Computed values

Y3RuSn3Ge2 in P-62m
functional: DFT-r2SCAN
lattice constant a: 7.445 Å
lattice constant c: 4.206 Å
density: 7.150 g/cm³
mean distance to the nearest neighbour: 2.884 Å
shortest distance from Y to its first shell of neighbours: 3.043 Å
longest distance from Y to its first shell of neighbours: 3.383 Å

Nb2RuCo3 in R-3m
functional: DFT-PBEsol
remark: doubtful: two programs disagree under PBEsol
extinction coefficient at 589 nm: 4.390

magnesium boronitride in P4/mmm, biaxial ε∥ = +2%, (001) plane
functional: DFT-HSE06
volume: 11.0 Å³ per atom
experiment: unstrained Mg3BN3 (P63/mmc): volume = 12.46 Å³/atom (diffraction)

Pt2Ni in Immm, ferromagnetic configuration
functional: WC
magnetic moment: 0.45 μB per atom

Rb2CuPo2 in Ibam, biaxial ε∥ = +1%, (001) plane
functional: DFT-r2SCAN
density of states within about 0.2 eV of the Fermi level: 0.905 states/eV per atom
energy relative to the unstrained cell: 0.747 meV/atom
mean in-plane stress, positive in tension: 0.316 GPa

ordered GeSe0.5Te0.5 in Pmn2_1
functional: B1WC
computed smallest direct gap: 1.135 eV

Ag4CuIn3 in P3m1
functional: PET-OMat-S (machine-learned potential)
formation energy: 0.05 eV per atom

Na2Cr2O7 in C2/m
functional: DFT-r2SCAN
density: 2.702 g/cm³
mean distance to the nearest neighbour: 1.771 Å
lattice constant a: 7.357 Å
lattice constant b: 9.174 Å
lattice constant c: 4.883 Å
β of the conventional cell: 102.3 °
experiment: Na2Cr2O7 (P-1): density = 2.52 g/cm³ (286 K)

Sc2H2ClBr3 in P3m1
functional: rev-vdW-DF2
formation energy: -1.62 eV per atom

PbI2, sheet, -0.5% biaxial strain in its plane
functional: DFT-PBEsol
electron affinity: 3.83 eV

Mo2PtCo5 in Amm2
functional: mBEEF
density of states within about 0.2 eV of the Fermi level: 0.638 states/eV per atom
spin polarisation near the Fermi level: 23.20 %
largest spin moment on one atom: 1.072 μB

HfRuBr6 in P-31m
functional: r2SCAN+rVV10
bulk modulus: 16 GPa

SrSiVSbO8 in P3
functional: mBEEF
formation energy: -2.42 eV per atom

CdSr2PtO5 in Immm
functional: vdW-DF2
formation energy: -1.81 eV per atom

Mg2AsN3 in Cmc2_1
functional: HLE17
electron effective mass: 0.34 electron masses

ordered PbSe0.75Te0.25 in Cmmm
functional: DFT-PBEsol
volume: 29.7 Å³ per atom